Simulation summary

| crystal | space group | method | result | measured |
|---|---|---|---|---|
| AlNi2Mg3 | Fd-3m, cubic | DFT (r2SCAN) | plasma energy 4.5 eV; root mean square Fermi speed 0.56 ×10⁶ m/s; states of both spins at Fermi level 0.38 per eV per atom; electron phonon coupling lambda 0.17; transport electron phonon coupling 0.18; phonon energy below which half of the transport coupling lies 21 meV | - |
| PtSrAs | P63/mmc, hexagonal | DFT (r2SCAN) | plasma energy (a) 5.8 eV; plasma energy (c) 1.4 eV | - |
| PdAg7 | Fm-3m | DFT (r2SCAN) | plasma energy 6.6 eV; root mean square Fermi speed 1.21 ×10⁶ m/s; coupling weighted logarithmic mean phonon energy 12 meV; coupling weighted root mean square phonon energy 14 meV; lambda times mean square phonon energy 18 meV²; phonon energy below which half of lambda lies 14 meV | - |
| antiperovskite Mn3PtN | Pm-3m | DFT-PBEsol | plasma energy (carriers by spin, each) 1.8 eV; states at Fermi level (carriers by spin, each) 0.59 per eV per atom; electron phonon coupling lambda (carriers by spin, each) 0.81; transport electron phonon coupling (carriers by spin, each) 0.81 | - |
| LaCoAl4 | Pmma | DFT (r2SCAN) | plasma energy 1.7 eV; root mean square Fermi speed 0.33 ×10⁶ m/s; states of both spins at Fermi level 0.18 per eV per atom; transport electron phonon coupling 0.16; phonon energy below which half of the transport coupling lies 21 meV; phonon energy below which half of the resistivity at 77 K lies 13 meV | - |
| BaMg6Ag4 | P-6m2 | DFT (r2SCAN) | plasma energy 4.6 eV; root mean square Fermi speed 0.54 ×10⁶ m/s; states of both spins at Fermi level 0.64 per eV per atom; electron phonon coupling lambda 0.47; transport electron phonon coupling 0.45; phonon energy below which half of the transport coupling lies 9.7 meV | - |
| CaAu | Cmcm | PBEsol with spin–orbit coupling | plasma energy (a) 3.9 eV; plasma energy (b) 4.1 eV; plasma energy (c) 5.7 eV | - |
| anti-CdI2-type ditantalum carbide | - | DFT (r2SCAN) | plasma energy (a) 3.7 eV; plasma energy (c) 4.1 eV | - |
| tricopper silicide | I4/mmm, tetragonal | DFT (r2SCAN) | plasma energy (a) 7.6 eV; plasma energy (c) 6.9 eV | - |
| HfNb15 | Pm-3m | PBEsol with spin–orbit coupling | plasma energy 7.3 eV; root mean square Fermi speed 0.50 ×10⁶ m/s; states of both spins at Fermi level 1.48 per eV per atom; electron phonon coupling lambda 1.47; transport electron phonon coupling 1.39; phonon energy below which half of the transport coupling lies 15 meV | - |
| In2Ni3Se2 | R-3m, rhombohedral | DFT (r2SCAN) | plasma energy 3.2 eV; root mean square Fermi speed 0.35 ×10⁶ m/s; states of both spins at Fermi level 0.54 per eV per atom; electron phonon coupling lambda 0.32; transport electron phonon coupling 0.33; phonon energy below which half of the transport coupling lies 12 meV | - |
| InZr3N | Cmcm, orthorhombic | DFT (r2SCAN) | plasma energy 3.6 eV; root mean square Fermi speed 0.44 ×10⁶ m/s; coupling weighted logarithmic mean phonon energy 19 meV; coupling weighted root mean square phonon energy 26 meV; lambda times mean square phonon energy 230 meV²; phonon energy below which half of lambda lies 19 meV | - |
| In3La | Pm-3m, cubic | DFT (r2SCAN) | plasma energy 6.0 eV; root mean square Fermi speed 0.79 ×10⁶ m/s; states of both spins at Fermi level 0.58 per eV per atom; electron phonon coupling lambda 0.58; transport electron phonon coupling 0.58; phonon energy below which half of the transport coupling lies 9.3 meV | electron–phonon coupling constant = 0.44 (by McMillan's formula, from Tc and heat capacity) |
| Nb2Ba3O7 | I4/mmm, tetragonal | DFT (r2SCAN) | plasma energy 3.3 eV; root mean square Fermi speed 0.53 ×10⁶ m/s; coupling weighted logarithmic mean phonon energy 32 meV; coupling weighted root mean square phonon energy 43 meV; lambda times mean square phonon energy 380 meV²; phonon energy below which half of lambda lies 41 meV | - |
| RuNb7 | I4/mmm, tetragonal | DFT (r2SCAN) | plasma energy 6.6 eV; root mean square Fermi speed 0.59 ×10⁶ m/s; states of both spins at Fermi level 0.81 per eV per atom; electron phonon coupling lambda 0.50; transport electron phonon coupling 0.49; phonon energy below which half of the transport coupling lies 20 meV | - |
| Sn2Ir | Fm-3m, cubic | PBEsol with spin–orbit coupling | plasma energy 5.4 eV; root mean square Fermi speed 0.71 ×10⁶ m/s; states of both spins at Fermi level 0.47 per eV per atom; electron phonon coupling lambda 0.47; transport electron phonon coupling 0.46; phonon energy below which half of the transport coupling lies 13 meV | - |